At the LDA level, TaTiAl6 (space group Cmmm) shows a cell volume per atom of 15.2 Å³/atom. According to WC, IrCu intermetallic (space group P4/mmm, tetragonal) has a ρ0λ within the basal plane of 4.050 10⁻¹⁶ Ω m² and a ρλ along the c-axis of 5.270 10⁻¹⁶ Ω m². According to r2SCAN, InCl (indium chloride) (space group Fm-3m, cubic) has a cell volume per atom of 32.5 Å³/atom. In the lab, InCl (P213) shows a volume of 29.56 Å³/atom (diffraction). At the MACE-MPA-0 (machine-learned potential) level, CaSSe4 (space group Cmcm, orthorhombic) shows a ΔHf of -0.48 eV/atom. At the PBEsol level, CuPt-ordered InAlP2 shows an elastic stiffness c33 of 144.7 GPa, an elastic stiffness c44 of 33.36 GPa, a VRH Poisson's ratio of 0.285, a HV (empirical estimate) of 5.740 GPa, a longitudinal wave speed cL in a polycrystal of 5.837 km s⁻¹ and a polycrystalline transverse sound velocity of 3.199 km s⁻¹. At the PBEsol level, Ag (at 4.5 GPa) shows a cell volume per atom of 16.1 Å³/atom. As measured, Ag (Fm-3m) at ambient pressure has a volume of 17.05 Å³/atom (293 K, diffraction). According to LDA (VWN), ZrTiC (space group R3m) has a computed VBM–CBM gap of 0.00 eV. At the PBEsol level, TiTaNb2N4 (space group P4mm) shows a N(E) within ~0.2 eV of EF of 0.444 states/eV per atom, a modulus of rigidity (Hill average) of 144.9 GPa, a polycrystalline Young's modulus (Hill) of 379.0 GPa, an elastic stiffness c11 of 525.3 GPa, an elastic stiffness c12 of 310.9 GPa and an elastic stiffness c13 of 185.6 GPa. At the PET-OMat-S (machine-learned potential) level, In2GaAsSb2 (space group I-4m2, tetragonal) (remark: without LO-TO splitting) shows a highest optical phonon frequency at Γ of 200 cm-1. At the PBE level, ε-In2S3 shows a cell volume per atom of 23.1 Å³/atom. In experiments on it, the volume is 21.83 Å³/atom (diffraction). According to PBEsol, NaCl-type LiBr (at 15 GPa) (remark: without LO-TO splitting) has a highest optical phonon frequency at Γ of 354 cm-1. Experimentally, LiBr (Fm-3m) has a highest zone-centre phonon of 170 cm⁻¹ (film, far-infrared transmission). According to r2SCAN+rVV10, Si (at 2 GPa) has a computed minimum direct energy gap of 2.759 eV. Measurements on Si (Fd-3m) at ambient pressure find a smallest direct gap of 3.43 eV (0 K, at zone centre). According to PBEsol, LaGa2 intermetallic (space group P6/mmm, hexagonal) has an elastic-constant Debye temperature TD of 335.9 K. According to LDA, BaGaGeH (space group P3m1, trigonal) has a cell volume per atom of 20.0 Å³/atom. According to PBEsol, IrPdSi2 (space group P4/mmm) has a cell volume per atom of 13.5 Å³/atom. According to HSE06@PBE, NaN3 (space group R-3m) (at 1.5 GPa) has a computed minimum direct energy gap of 5.718 eV.